We ran DFT-PBEsol on Al2GaAs3 [#119] and found that its bulk modulus B0 is 71 GPa. When CdZnO2 [P3m1] is calculated with DFT-PBE, the bulk modulus B0 is 103 GPa. We ran PET-OMat-S (machine-learned potential) on CuPt-ordered GaP0.5As0.5 (biaxial ε∥ = -1.5%, (11-20) plane) and found that its lowest optical phonon frequency at Γ (imaginary shown as negative) is 60.14 cm-1. When smithsonite (ZnCO3) [R-3c] (+1% biaxial strain in the (0001) plane) is calculated with WC, the atomic volume is 9.4 Å3/atom. When unstrained ZnCO3 (R-3c) is measured, the volume is 9.39 Å³/atom (diffraction). We ran DFT-PBE on Al2NP [#160] (biaxial ε∥ = +0.75%, (0001) plane) and found that its strain along the (0001) plane normal is -0.308 %. When Fe8DyTmC2 [#191] is calculated with DFT-PBE, the formation energy from the elements is -0.13 eV per atom. We ran PET-OMAD-S (machine-learned potential) on GeBi2Ga2S7 [#164] (remark: doubtful: it includes the strain energy of another functional's geometry) and found that its formation energy from the elements is -0.38 eV per atom. When PbSrO3 [#140] is calculated with HSE06@PBE, the calculated direct gap Eg,dir is 0.701 eV. Experimentally, PbSrO3 (Pnma) has a band gap of 1.76 eV (optical). When ordered Al0.5Ga0.5N [#123] (-0.5% strain applied along the [110] axis) is calculated with PET-OMat-S+D3(BJ) (machine-learned potential), the energy relative to the unstrained structure is 0.200 meV/atom and the stress along the uniaxial loading direction (positive for tension) is -1.467 GPa. We ran DFT-PBEsol on VZrHf2O8 [#65] and found that its atomic volume is 11.8 Å3/atom. We ran DFT-PBE on Ni2AsBr [#115] and found that its atomic volume is 19.0 Å3/atom. We ran MEAM (force field) on A15 CoV3 (biaxial ε∥ = -0.8%, (001) plane) and found that its energy relative to the unstrained structure is 1.232 meV/atom and its mean in-plane stress (negative in compression) is -1.917 GPa. We ran PW91 on AlCoMnNb [#216] (biaxial ε∥ = -1%, (001) plane) and found that its lowest optical phonon frequency at Γ (imaginary shown as negative) is 214.2 cm-1. When InScYN3 [#107] (biaxial ε∥ = +4.5%, (110) plane) is calculated with DFT-PBE, the strain along the (110) plane normal is -3.025 %. We ran DFT-PBEsol on AlYO3 [#155] (+2.4% axial strain along [1-100] at fixed cross-section) (remark: without LO-TO splitting) and found that its maximum zone-center phonon frequency (no LO-TO splitting) is 674 cm-1. When ordered Ge1.5Si1.5N4 [#174] is calculated with MACE-MPA-0 (machine-learned potential), the atomic volume is 11.6 Å3/atom. When Ga2Th [#141] (biaxial ε∥ = +0.8%, (001) plane) is calculated with MACE-MPA-0 (machine-learned potential), the energy relative to the unstrained structure is 1.763 meV/atom and the mean in-plane stress (negative in compression) is 1.557 GPa. When FeW [#65] is calculated with DFT-PBEsol, the atomic volume is 13.4 Å3/atom. We ran DFT-PBE on AlIn2Ga3N6 [Cm] (+1.5% uniaxial strain along [100]) and found that its hole effective mass (harmonic mean over directions) is 0.327 m0, its energy relative to the unstrained structure is 1.918 meV/atom and its stress along the uniaxial loading direction (positive for tension) is 3.277 GPa. When β-Si3N4 (biaxial ε∥ = -2%, (0001) plane) is calculated with DFT-PBEsol, the calculated direct gap Eg,dir is 4.129 eV. Experiment gives unstrained Si3N4 (γ, spinel, Fd-3m) a band gap of 5.05 eV. We ran DFT-PBE on Ni3Pt2Fe3 [#115] and found that its near-Fermi-level density of states (DOS, window half-width ≈ 0.2 eV) is 0.959 states/eV per atom, its spin polarization near EF is -61.32 % and its largest local spin magnetic moment μ_spin is 2.890 μB. When V3Tl3Mn2O14 [#157] is calculated with PBE+U, the lattice parameter a is 8.711 Å and the c is 5.514 Å. We ran DFT-PBE on PdCo [#12] (biaxial ε∥ = +1%, (100) plane) and found that its near-Fermi-level density of states (DOS, window half-width ≈ 0.2 eV) is 1.216 states/eV per atom, its average Fermi velocity is 2.616 10⁵ m/s, its spin polarization near EF is -78.18 %, its largest local spin magnetic moment μ_spin is 1.981 μB, its energy relative to the unstrained structure is 2.812 meV/atom and its mean in-plane stress (negative in compression) is 3.149 GPa. In the lab, unstrained PdCo (phase not stated) shows an ordered moment of 2 μB (for Co, neutron diffraction). We ran RPBE on rhombohedral NbLiO3 [#161] (biaxial ε∥ = -1.5%, (0001) plane) and found that its hole effective mass (harmonic mean over directions) is 2.012 m0, its energy relative to the unstrained structure is 3.527 meV/atom and its mean in-plane stress (negative in compression) is -3.038 GPa.